DFT results

Crystal, Space group, Case, Method, Remark, Result, experiment
vacancy-ordered double perovskite potassium bromoplatinate, Fm3̄m, in the K₂PtCl₆ lattice, PBE, doubtful, total (electronic + ionic) dielectric constant 8.4, -
tetragonal CaNi₂As₂, I4/mmm, -, RPBE, -, calculated band-gap energy 0.00 eV, "band gap = 0 eV (a metal, no gap)"